Calculated properties

Gd-Ni-In compound GdNi4In in F-43m | r2SCAN | volume 14.4 Å³ per atom
manganese aluminum silicide (Mn3Al2Si4) in C222 | r2SCAN | volume 11.9 Å³ per atom
ordered In0.8Ga0.2P in I-4 | r2SCAN | volume 24.6 Å³ per atom
Cs3YF6 in Fm-3m | PBE | volume 25.5 Å³ per atom [lab value: Cs3YF6 (I4/mmm): volume 23.21 Å³/atom (diffraction)]